{"formula": "InGaAl₂O₆", "sg": "R3", "xc": "HSE06@PBE", "computed minimum direct band gap [eV]": 4.760}
{"formula": "InScSTe2", "case": "sheet, -1% biaxial strain in its plane", "xc": "hybrid DFT (HSE06)", "computed minimum direct band gap [eV]": 1.767}
{"formula": "Bi₃SbTe₆", "case": "2D slab, uniaxial Δa/a_0 = +2%, with a the shortest lattice vector", "xc": "DFT (r2SCAN)", "computed minimum direct band gap [eV]": 1.340}
{"formula": "Ta2NbPO10", "sg": "Pmm2", "case": "on the lattice of Ta2NbVO10", "xc": "DFT (r2SCAN)", "computed minimum direct band gap [eV]": 0.984}
{"formula": "4H-SiC", "sg": "P63mc", "case": "+1% uniaxial strain along [0001]", "lab value": "unstrained SiC (3C, F-43m): smallest direct gap = 6.0 eV (298 K)", "xc": "PBEsol+D3(BJ)", "computed minimum direct band gap [eV]": 3.415}
{"formula": "cesium germanium trichloride", "sg": "Pm3̄m", "case": "lattice parameters set to CsGeBr₃ values", "xc": "HSE06@PBE", "computed minimum direct band gap [eV]": 2.180}
{"formula": "ZrTiSn2S8", "case": "sheet, -1.5% biaxial strain in its plane", "xc": "hybrid DFT (HSE06)", "computed minimum direct band gap [eV]": 0.896}
{"formula": "anatase (titanium dioxide)", "case": "-1.5% biaxial strain parallel to (001)", "lab value": "unstrained TiO2 (anatase, I41/amd): smallest direct gap = 3.5 eV", "xc": "r2SCAN0", "computed minimum direct band gap [eV]": 5.194}
{"formula": "anatase-type zirconium dioxide", "case": "ε_[001] = -1.5%, uniaxial", "lab value": "unstrained ZrO2 (monoclinic, P21/c): smallest direct gap = 5.3 eV (electron energy loss spectroscopy)", "xc": "HSE06@PBE", "computed minimum direct band gap [eV]": 6.065}
{"formula": "Hf3ZrO8", "sg": "Pmm2", "xc": "HSE06@PBE", "computed minimum direct band gap [eV]": 6.455}
{"formula": "Pb₂GeS₃", "sg": "P3̄m1", "case": "(0001) biaxial strain, ε_∥ = +2.4%, ε_⊥ = 0", "xc": "DFT-PBEsol", "remark": "doubtful: the gap is so narrow that the bands may be crossed or inverted", "computed minimum direct band gap [eV]": 0.164}
{"formula": "Sn₂S₃Se", "sg": "Imm2", "case": "(001) biaxial strain, ε_∥ = +1.5%, ε_⊥ = 0", "xc": "HSE06@PBE", "computed minimum direct band gap [eV]": 1.559}
{"formula": "SnGeSi14", "sg": "P-42m", "xc": "DFT (LDA)", "computed minimum direct band gap [eV]": 0.238}
{"formula": "Zn₂GeHfO₆", "sg": "R3", "case": "+1.6% biaxial strain parallel to (0001)", "xc": "DFT-PBEsol", "computed minimum direct band gap [eV]": 2.785}
{"formula": "W₂Mo₂SSe₇", "sg": "Pm", "xc": "GFN1-xTB (tight binding)", "computed minimum direct band gap [eV]": 1.382}
{"formula": "rock salt lithium chloride", "sg": "Fm3̄m", "lab value": "band gap = 9.4 eV (rock salt, mostly low-temperature values)", "xc": "PBE0@PBE", "computed minimum direct band gap [eV]": 8.560}
{"formula": "NaScHf₂O₆", "sg": "Pmm2", "case": "lattice parameters set to NaLuHf₂O₆ values", "xc": "DFT-PBE", "computed minimum direct band gap [eV]": 3.479}
{"formula": "In₃GaN₄", "sg": "P3m1", "case": "+1% biaxial strain parallel to (0001)", "xc": "hybrid DFT (HSE06)", "computed minimum direct band gap [eV]": 0.997}
{"formula": "silver nitrate", "sg": "R3̄c", "xc": "PBEsol+D3(BJ)", "computed minimum direct band gap [eV]": 1.612}
{"formula": "InAlPSb", "sg": "Pmm2", "case": "+1.5% biaxial strain parallel to (010)", "xc": "hybrid DFT (HSE06)", "computed minimum direct band gap [eV]": 0.846}
{"formula": "InGaN₂", "sg": "Cm", "case": "ε_[100] = +3%, uniaxial", "lab value": "In0.5Ga0.5N (alloy, wurtzite, P63mc): band gap = 1.75 eV (film, 295 K, optical absorption)", "xc": "DFT-PBE", "computed minimum direct band gap [eV]": 0.208}
{"formula": "YAl₅N₆", "sg": "P3m1", "xc": "HSE06@PBE", "computed minimum direct band gap [eV]": 3.926}
{"formula": "Li₂SnCSiO₇", "sg": "P2₁/m", "xc": "HSE06@PBE", "computed minimum direct band gap [eV]": 5.266}
{"formula": "zinc blende aluminum phosphide", "sg": "F4̄3m", "lab value": "smallest direct gap = 3.62 eV (experimental value from Madelung's handbook)", "xc": "HSE06@PBE", "computed minimum direct band gap [eV]": 4.147}
{"formula": "CdSn₂O₃", "sg": "C2/m", "xc": "DFT-PBE", "computed minimum direct band gap [eV]": 1.663}
{"formula": "BaSrZr₂O₆", "sg": "Amm2", "xc": "DFT (LDA)", "computed minimum direct band gap [eV]": 3.471}
{"formula": "K2BrI", "sg": "P4/mmm", "xc": "GW (G0W0 from PBE)", "computed minimum direct band gap [eV]": 5.300}
{"formula": "CsHClF", "sg": "Ima2", "case": "-1.5% biaxial strain parallel to (010)", "xc": "DFT-PBEsol", "computed minimum direct band gap [eV]": 5.224}
{"formula": "Cd₃MgZn₂O₆", "sg": "P31m", "case": "ε_[112̄0] = +1%, uniaxial", "xc": "DFT (r2SCAN)", "computed minimum direct band gap [eV]": 0.762}
{"formula": "CuAu-ordered GaAlN₂", "xc": "mBJ", "computed minimum direct band gap [eV]": 3.742}
{"formula": "Bi₅Sb₃Se₁₂", "sg": "Pm", "case": "+5.4% [100]/[010] shear strain", "xc": "HSE06@PBE", "computed minimum direct band gap [eV]": 1.477}
{"formula": "beryllium sulfide", "sg": "P4₂/mnm", "xc": "PW91", "computed minimum direct band gap [eV]": 3.941}